Computed values

* β-InSe (P6_3/mmc), neutral In antisite on the Se site (In_Se), 32 atoms/cell: PBE+D3 (remark: doubtful: the moment doesn't fit the electron count, so bands are partly filled on this k-mesh) theoretical largest energy gap near the Fermi level 0.299 eV, theoretical ε(lowest unoccupied) − ε(highest occupied) 0.000 eV [experiment: InSe (P63/mmc): band gap = 1.34 eV (as the energy of the lowest free exciton, at 17 K, by optical absorption, on a single crystal)]
* ordered MoSe1.75S0.25, neutral Mo vacancy (V_Mo) (next to 6 Se) in a sheet, 36 atoms/cell: DFT-r2SCAN theoretical largest energy gap near the Fermi level 0.561 eV, theoretical ε(lowest unoccupied) − ε(highest occupied) 0.000 eV